{"formula": "NbVW₂S₄Se₄", "sg": "P6̄m2", "xc": "PBE+D3(BJ)", "D(E) averaged from about 0.4 eV below to about 0.4 eV above EF [states/eV per atom]": 0.397, "spin polarization near the Fermi level [%]": -15.64, "highest spin magnetic moment among all atomic sites [Bohr magnetons]": 0.720}
{"formula": "TaRuS₄", "sg": "P2₁/c", "case": "at 5 GPa", "xc": "DFT (PBE)", "mean atomic volume [Å3/atom]": 16.4}
{"formula": "WMoS₃Se", "sg": "P3m1", "case": "-0.5% biaxial strain in the (0001) plane", "xc": "PBE+D3(BJ)", "mean atomic volume [Å3/atom]": 17.8}
{"formula": "Li₃AlAs₂Mo₂O₁₄", "sg": "P1̄", "case": "-1.2% uniaxial strain along [001]", "xc": "DFT (PBE)", "first-shell Li bond distance (max.) [angstrom]": 2.286, "average transverse strain [%]": 0.251}
{"formula": "tungsten dinitride", "sg": "P6₃/mmc", "xc": "HSE06@PBE", "calculated electronic band gap [eV]": 1.95}
{"formula": "Sn₃CuO₄", "sg": "P4mm", "xc": "DFT-LDA", "remark": "doubtful", "mean atomic volume [Å3/atom]": 16.2}
{"formula": "Ga₄Al₄Sb₃As₅", "sg": "Pm", "xc": "MACE-MPA-0 (machine-learned potential)", "G_VRH [GPa]": 29.51, "E_Hill [GPa]": 76.00}
{"formula": "Sn₉Si₃O₁₆", "sg": "C222", "xc": "DFT (PBEsol)", "mean atomic volume [Å3/atom]": 14.3}
{"formula": "rock salt rubidium bromide", "sg": "Fm3̄m", "case": "-3% uniaxial strain along [001]", "xc": "r2SCAN+D3(BJ)", "hole conductivity effective mass (directional harmonic mean) [m_e]": 1.319, "strain energy Es [meV per atom]": 5.158, "uniaxial stress (+ tensile, − compressive) [GPa]": -1.421}
{"formula": "WSi", "sg": "Cmmm", "xc": "DFT (PBEsol)", "mean atomic volume [Å3/atom]": 14.2}
{"formula": "rock salt zirconium mononitride", "case": "-2.4% uniaxial strain along [110], other dimensions held", "xc": "DFT (PBEsol)", "min. optical phonon freq. at Γ (imag. as negative) [1/cm]": 500.1}
{"formula": "TaAsO", "sg": "P2₁/c", "xc": "DFT (PBE)", "mean distance d_avg of the 4 nearest atoms from the As site [angstrom]": 2.716}
{"formula": "Ba₂LaCu₂InO₇", "sg": "Pmm2", "xc": "MACE-MPA-0 (machine-learned potential)", "remark": "without LO-TO splitting", "highest Γ-point phonon frequency [1/cm]": 503}
{"formula": "B1 germanium carbide", "xc": "DFT-LDA", "mean atomic volume [Å3/atom]": 10.2}
{"formula": "Pt2GaBi", "sg": "Pmmn", "case": "-1% biaxial strain in the (001) plane", "xc": "DFT (PBEsol)", "first-shell Pt bond distance (max.) [angstrom]": 2.949, "relative change in the (001) interplanar spacing [%]": 1.628}
{"formula": "gray antimony (Sb)", "case": "at 4 GPa", "xc": "DFT (PBEsol)", "mean atomic volume [Å3/atom]": 27.7, "lab value": "Sb (R-3m) at ambient pressure: volume 30.21 Å³/atom (299 K, diffraction)"}
{"formula": "ZrNbC₂", "sg": "R3̄m", "xc": "MS2", "D(E) averaged from about 0.2 eV below to about 0.2 eV above EF [states/eV per atom]": 0.305, "mean Fermi velocity ⟨vF⟩ [10⁵ m/s]": 6.551}
{"formula": "BiSbSeTe₂", "sg": "R3m", "case": "+3.6% biaxial strain in the (0001) plane", "xc": "PBEsol+D3(BJ)", "strain energy Es [meV per atom]": 16.74, "mean in-plane stress (negative in compression) [GPa]": 2.438}
{"formula": "MnFe₂CoB₂", "sg": "Cmm2", "xc": "DFT (PBEsol)", "ΔEf [eV per atom]": -0.37}
{"formula": "ZrCd₂", "sg": "I4/mmm", "case": "on the lattice of ZrAg2", "xc": "DFT (PBEsol)", "D(E) averaged from about 0.2 eV below to about 0.2 eV above EF [states/eV per atom]": 1.152, "mean Fermi velocity ⟨vF⟩ [10⁵ m/s]": 3.053}
{"formula": "LaYBr₃Cl₃", "sg": "P6̄", "case": "+0.75% biaxial strain in the (0001) plane", "xc": "DFT (PBE)", "length of lattice vector a [angstrom]": 7.915, "lattice constant c [angstrom]": 4.175, "ρ [g cm⁻³]": 4.207, "mean distance to the closest neighbouring atom [angstrom]": 2.932, "smallest first-neighbour distance of lanthanum [angstrom]": 3.042, "first-shell La bond distance (max.) [angstrom]": 3.142}
{"formula": "Al₄PAs₃", "sg": "R3m", "case": "-1.5% biaxial strain in the (0001) plane", "xc": "DFT-LDA", "mean atomic volume [Å3/atom]": 21.3}
{"formula": "Al₄P₃N", "sg": "Amm2", "xc": "PBEsol+D3(BJ)", "mean atomic volume [Å3/atom]": 17.2}
{"formula": "rutile NiF2", "sg": "P42/mnm", "xc": "DFT (PBE)", "B0 [GPa]": 109, "lab value": "bulk modulus 119.7 GPa (single crystal, Voigt-Reuss-Hill average of measured single-crystal constants)"}